First-principles data

When InAl2As3 (space group #44) is calculated with DFT (PBE), the volume is 25.5 Å³ per atom. When In2GaAl3Sb6 (space group #156) is calculated with DFT (PBE), the volume is 32.2 Å³ per atom. When silicon-XII ((0001)-plane biaxial strain: +1%) is calculated with DFT (r2SCAN), the volume is 18.5 Å³ per atom. Experiment gives unstrained Si (Fd-3m) a volume of 20.02 Å³/atom (diffraction). When MnFeCo (space group #107) (+2% [100] uniaxial strain) is calculated with MEAM (force field), the volume is 11.6 Å³ per atom. We ran PET-OMat-S (machine-learned potential) on Mn4InAlC2 (space group #187) and found that its volume is 11.8 Å³ per atom. When MnNiO2 (space group #123) is calculated with MACE-MPA-0 (machine-learned potential), the volume is 10.6 Å³ per atom. When Ga3Al2As3Sb2 (space group #119) is calculated with CHGNet 0.3.0+D3(BJ) (machine-learned potential), the volume is 24.6 Å³ per atom. We ran MACE-MPA-0 (machine-learned potential) on Ti6GaBSb (space group P-6) (-1% uniaxial strain along [0001]) and found that its volume is 16.0 Å³ per atom. We ran DFT (PBEsol) on In2AsP (space group #115) ((001)-plane biaxial strain: -2.4%) and found that its volume is 26.1 Å³ per atom. When GeSi3 (space group #187) ((11-20)-plane biaxial strain: +1.5%) is calculated with GFN1-xTB (tight binding), the volume is 23.0 Å³ per atom. We ran DFT (PBE) on FeNi2 (space group I4/mmm) and found that its volume is 11.2 Å³ per atom. We ran DFT (LDA) on cobalt monoboride (CoB) (space group #62) and found that its volume is 7.4 Å³ per atom. Experiment gives CoB (Pnma) a volume of 7.86 Å³/atom (diffraction). When NbMo3S8 (space group #187) is calculated with GFN1-xTB (tight binding) (remark: doubtful: it relaxed to a cell whose proportions differ from the given one's by over 8%), the volume is 17.4 Å³ per atom. We ran EAM (force field) on L11 CoPt (space group R-3m) and found that its volume is 12.9 Å³ per atom. When CoPt (P4/mmm) is measured, the volume is 13.34 Å³/atom (diffraction). When HfCu3 (space group P63/mmc) is calculated with DFT (r2SCAN), the volume is 14.3 Å³ per atom. We ran DFT (PBEsol) on MnPtPdNi5 (space group #47) and found that its volume is 11.9 Å³ per atom. When CdHgZnSe3 (space group #156) is calculated with DFT (PBEsol), the volume is 26.5 Å³ per atom. We ran DFT (PBE) on α-manganese telluride (space group #194) and found that its volume is 23.2 Å³ per atom. When it is measured, the volume is 25.25 Å³/atom (diffraction). When potassium aurate (KAuO2) (space group #63) is calculated with DFT (PBEsol), the volume is 19.1 Å³ per atom. Measurements on KAuO2 (Pmmm) find a volume of 15.75 Å³/atom (diffraction). We ran Stillinger-Weber (force field) on CdHg2S3 (space group #8) and found that its volume is 25.0 Å³ per atom. When Sr2ScNbO6 (space group I4/mmm) is calculated with DFT (PBEsol), the volume is 13.1 Å³ per atom. We ran DFT (PBEsol) on silver copper sulfide (AgCuS) (space group #63) ((100)-plane biaxial strain: +2.25%) and found that its volume is 18.0 Å³ per atom. As measured, unstrained AgCuS (Cmcm) has a volume of 18.00 Å³/atom (diffraction). We ran SevenNet-l3i5 (machine-learned potential) on TiCrN2 (space group P4/mmm) and found that its volume is 9.3 Å³ per atom. When Ta2NbSbO10 (space group Pm) is calculated with DFT (PBE), the volume is 14.2 Å³ per atom.